{"formula": "Sr2ZrAlO6", "sg": "Fm-3m", "xc": "MACE-MPA-0 (machine-learned potential)", "ΔEf [eV per atom]": -3.06}
{"formula": "tetraindium triselenide", "sg": "R-3m", "xc": "PET-MAD-S 1.6 (machine-learned potential)", "elastic stiffness coefficient c44 [GPa]": 19.85, "Poisson's ratio (Voigt–Reuss–Hill average)": 0.314, "longitudinal acoustic velocity (polycrystalline average) [km s⁻¹]": 3.285, "isotropic aggregate VS [km s⁻¹]": 1.711, "θD from elastic constants [K]": 191.8, "lab value": "In4Se3 (Pnnm): Poisson's ratio 0.25 (powder, ultrasonic sound velocities), longitudinal speed of sound 3.15 km/s (polycrystal, ultrasonic measurement), transverse speed of sound 1.81 km/s (polycrystal, ultrasonic measurement), Debye temperature 198 K (from elastic constants, ultrasonic pulse-echo)"}
{"formula": "InGa2P3", "sg": "I-4m2", "case": "8 GPa", "xc": "PBEsol", "remark": "without LO-TO splitting", "highest-frequency Γ mode without LO–TO splitting [1/cm]": 392}
{"formula": "SiGe3O8", "sg": "P1", "xc": "r2SCAN", "ΔEf [eV per atom]": -2.04}
{"formula": "trimanganese silicide", "sg": "P63/mmc", "xc": "vdW-DF2", "remark": "not the ground state", "computed energy gap [eV]": 0.00, "lab value": "Mn3Si (Fm-3m): band gap 0 eV (metallic, no gap)"}
{"formula": "monoclinic GaTe", "sg": "C2/m", "xc": "PET-MAD-S 1.6+D3(BJ) (machine-learned potential)", "volume per atom [A^3/atom]": 30.3, "lab value": "volume 29.94 Å³/atom (diffraction)"}
{"formula": "CsSnCO3F", "sg": "P-6m2", "xc": "PBEsol", "computed energy gap [eV]": 2.53}
{"formula": "BaGa4Si3", "sg": "P4/mmm", "case": "in the unit cell of BaGa4Al3", "xc": "HSE06", "near-Fermi-level density of states (DOS, window half-width ≈ 0.2 eV) [states/eV per atom]": 0.283}
{"formula": "K2NaTlI4", "sg": "P2/m", "xc": "r2SCAN", "min. optical phonon freq. at Γ (imag. as negative) [1/cm]": 27.42, "orientationally averaged electronic relative permittivity εr,∞": 3.322, "static refractive index n(0) averaged over directions": 1.823}
{"formula": "Ti4CoCu3", "sg": "P4mm", "xc": "PBEsol+DMFT", "largest lasting magnetic moment of any d shell in the paramagnetic regime [Bohr magnetons]": 0.350, "maximum instantaneous local moment of a d shell [Bohr magnetons]": 1.673, "mass enhancement factor": 1.286}
{"formula": "PbH2CdO2Cl2", "sg": "P3m1", "xc": "PBEsol", "static dielectric constant ε0": 13.4}
{"formula": "Sr2TiAlO6", "sg": "Fm-3m", "xc": "r2SCAN", "near-Fermi-level density of states (DOS, window half-width ≈ 0.2 eV) [states/eV per atom]": 0.430, "Voigt–Reuss–Hill shear modulus [GPa]": 109.7, "E_Hill [GPa]": 273.1, "elastic stiffness coefficient c11 [GPa]": 312.7, "elastic stiffness coefficient c12 [GPa]": 110.9, "elastic stiffness coefficient c44 [GPa]": 116.1}
{"formula": "CdZn4Se4Te", "sg": "Imm2", "xc": "Stillinger-Weber (force field)", "volume per atom [A^3/atom]": 24.8}
{"formula": "PdPt5Ge3", "sg": "Amm2", "xc": "HSE06", "remark": "doubtful: the cell and its end members may not have kept one structure", "energy of mixing ΔE_mix (reference states: Pt2Ge and Pd2Ge, both in space group P-62m) [meV atom⁻¹]": -21.61}
{"formula": "Zn2SSe", "sg": "P3m1", "case": "+1.5% uniaxial strain along [0001]", "xc": "Stillinger-Weber (force field)", "volume per atom [A^3/atom]": 21.5}
{"formula": "Pt3Cu5", "sg": "R-3m", "xc": "PET-OMAD-S (machine-learned potential)", "remark": "without LO-TO splitting", "highest-frequency Γ mode without LO–TO splitting [1/cm]": 253}
{"formula": "AlCu", "sg": "I41/amd", "xc": "PET-OMAD-S (machine-learned potential)", "volume per atom [A^3/atom]": 13.1, "lab value": "AlCu (C2/m): volume 14.03 Å³/atom (diffraction)"}
{"formula": "Mg2Hg4Se3S3", "sg": "P1", "xc": "optB86b-vdW", "remark": "doubtful: it includes the strain energy of another functional's geometry", "energy of mixing ΔE_mix (reference states: MgHg2S3 and MgHg2Se3, both in space group Cmc21) [meV atom⁻¹]": -7.322}
{"formula": "POF", "sg": "Pna21", "xc": "HSE06+D3(BJ)", "min. optical phonon freq. at Γ (imag. as negative) [1/cm]": 16.69}
{"formula": "Sn5Ge4C3", "sg": "Cm", "xc": "LDA", "ΔEf [eV per atom]": 0.53}
{"formula": "HgGeS", "sg": "P3m1", "xc": "MS0", "ΔEf [eV per atom]": -0.06}
{"formula": "Hg6S5Se", "sg": "Pmm2", "xc": "HSE06", "computed energy gap [eV]": 0.22}
{"formula": "Ru3PtAl4", "sg": "Pmmm", "xc": "PBEsol", "volume per atom [A^3/atom]": 13.3}
{"formula": "B2 titanium aluminide", "xc": "PBEsol", "near-Fermi-level density of states (DOS, window half-width ≈ 0.2 eV) [states/eV per atom]": 1.174, "⟨vF⟩ [10⁵ m/s]": 2.703}
{"formula": "BaCdO2", "sg": "Pnma", "xc": "r2SCAN", "volume per atom [A^3/atom]": 16.9, "lab value": "volume 16.86 Å³/atom (diffraction)"}
{"formula": "NbW2Mo9", "sg": "Immm", "case": "(010)-plane biaxial strain: -1.5%", "xc": "PET-OMat-S (machine-learned potential)", "elastic strain energy [meV atom⁻¹]": 9.682, "average in-plane normal stress (+ tensile, − compressive) [GPa]": -6.618}
{"formula": "W6MoSn", "sg": "Pm-3", "xc": "PET-MAD-S 1.6 (machine-learned potential)", "ΔEf [eV per atom]": 0.30}
{"formula": "BaZnGa2Ge", "sg": "I-4m2", "xc": "PBEsol", "min. optical phonon freq. at Γ (imag. as negative) [1/cm]": 35.01, "phonon-limited basal-plane resistivity at 300 K [μΩ cm]": 31.31, "phonon resistivity ρph parallel to c at T = 300 K [μΩ cm]": 66.32, "dimensionless electron–phonon coupling λel-ph": 0.541, "electron mean free path λ (300 K) [nm]": 5.818}
{"formula": "Sn5S2Se2Te", "sg": "R3m", "xc": "LDA", "ΔEf [eV per atom]": -0.38}
{"formula": "Fe3PtCo2", "sg": "Cmmm", "xc": "MACE-MPA-0 (machine-learned potential)", "remark": "doubtful: it relaxed to a cell whose proportions differ from the given one's by over 8%", "bulk modulus B [GPa]": 182}
{"formula": "BaSrAgBi", "sg": "F-43m", "xc": "HSE06", "ΔEf [eV per atom]": -0.73}
{"formula": "AlBAs2", "sg": "P-4m2", "case": "ε_[001] = +1.6%, uniaxial", "xc": "LDA", "volume per atom [A^3/atom]": 17.7}